Computed values

compound	space group	system	measured	method	remark	V/N [A^3/atom]
Y3AsTe2	P-3m1	+0.75% biaxial strain in the (0001) plane	-	PBEsol	-	26.8
TlKRb2I4	P2/m	-	-	r2SCAN+rVV10+SOC	-	45.4
MgCdHgMnO4	Cm	-	-	r2SCAN	not the ground state	14.4
bismuth disulfide	P-1	-	-	PET-OMAD-S (machine-learned potential)	-	25.8
ordered Cd0.5Mg0.5Te	Pmm2	-	-	MACE-MPA-0 (machine-learned potential)	-	35.7
Bi3AsS2Se4	Cm	-	-	rVV10	-	27.6
ZnHgCdS3	Pmm2	-	-	PBEsol	-	22.9
TlCsSiCl5Br	Imm2	-	-	LDA	-	25.0
Sn4SSeTe2	R-3m	under 1.5 GPa pressure	-	HSE06	-	27.9
B3 aluminium phosphide	-	-	-	WC	-	20.6
GeSn8C	R3m	-	-	PBEsol	-	29.7
Sc2Au2CuAg	I4/mmm	-	-	r2SCAN+SOC	-	17.5
chalcopyrite zinc silicon phosphide	-	-	-	PBEsol	-	18.7
YCuAg	Cmcm	-	-	r2SCAN+rVV10	-	19.4
Fe2SrSb2	P-3m1	-	-	LDA	-	22.1
wurtzite indium(III) nitride	-	-1.6% uniaxial strain parallel to [11-20]	unstrained InN (P63mc): volume = 15.39 Å³/atom (diffraction)	vdW-DF2	-	17.0
NiRh5	P4/mmm	-	-	SevenNet-0 (machine-learned potential)	-	13.8
SnTiBa2O6	Fm-3m	under 6 GPa pressure	-	SCAN	-	13.0
ZnCdLi2P2	R3m	-	-	LDA	-	16.4
Al4NbZr	F-43m	+1% equibiaxial strain in (001)	-	MS0	-	16.9
Mo6GeSi2	P-62m	-	-	HSE06	-	14.6
FeNaO3	R-3c	-	-	CHGNet 0.3.0 (machine-learned potential)	not the ground state	11.0
wurtzite cadmium sulphide	P63mc	-	volume = 25.12 Å³/atom (diffraction)	PBEsol	-	24.7
barium cadmium tantalate	P-3m1	-	-	PET-MAD-S 1.6+D3(BJ) (machine-learned potential)	-	14.4
RhCs2F5	P4/mmm	-	-	PBEsol	-	21.4
double perovskite RuLa2LiO6	-	-	volume = 12.20 Å³/atom (diffraction)	PBEsol	not the ground state	12.0
Sn4PbO9	C2	-	-	PBEsol	-	15.6
zirconium monogermanide	P63/mmc	-	-	r2SCAN	-	21.5
In2NaI3	Immm	-1.5% equibiaxial strain in (010)	-	r2SCAN	-	38.8
AlZn2KO4	I-42m	-	-	r2SCAN	-	12.4
MgHfP2	R-3m	-	-	LDA	-	17.9
K3BiF6	R3	-	-	r2SCAN	-	19.7